Simulation summary

[PBEsol] Zn-Ag compound ZnAg in No. 141: volume per atom = 15 Å³ per atom [observed: ZnAg (Pm-3m): volume = 15.72 Å³/atom (diffraction)]
[MACE-MPA-0 (machine-learned potential)] Cd2GeSiAs4 in No. 121: volume per atom = 26 Å³ per atom
[PBEsol] Ca-Rh-Ga compound CaRhGa3 in No. 107: volume per atom = 19 Å³ per atom
[HSE06] Hf-Pd compound HfPd5 in No. 65: volume per atom = 16 Å³ per atom
[r²SCAN] LuInSe2 in R3m: volume per atom = 28 Å³ per atom
[r²SCAN] Ba3InN (barium indium nitride) in No. 221: volume per atom = 35 Å³ per atom
[r²SCAN] Sc-Os-Au compound Sc3Os2Au in No. 123: volume per atom = 17 Å³ per atom
[HSEsol+SOC] Ti2TaNbRu4 in P4/mmm: volume per atom = 15 Å³ per atom
[PET-MAD-S 1.6 (machine-learned potential)] ZnSe (zinc monoselenide), +1.5% uniaxial strain along [111]: volume per atom = 23 Å³ per atom [observed: unstrained ZnSe (F-43m): volume = 22.55 Å³/atom (diffraction)]
[PET-OMAD-S (machine-learned potential)] MgV2O6 (magnesium metavanadate) in No. 12: volume per atom = 13 Å³ per atom [observed: volume = 11.28 Å³/atom (diffraction)]
[PBEsol] Ti2NbMo5 in C2/m: volume per atom = 16 Å³ per atom
[PET-OMAD-S (machine-learned potential)] SnGeSSe in R3m: volume per atom = 23 Å³ per atom
[PBEsol] Ag2HgSiS2Se2 in No. 42: volume per atom = 23 Å³ per atom
[r²SCAN] Mg3MoN4 in Pmn21: volume per atom = 13 Å³ per atom
[PET-OMat-S (machine-learned potential)] Ta-Nb compound Ta3Nb4 in No. 139: volume per atom = 18 Å³ per atom
[r²SCAN] Na2LiN9 (sodium lithium nitride) in No. 12: volume per atom = 13 Å³ per atom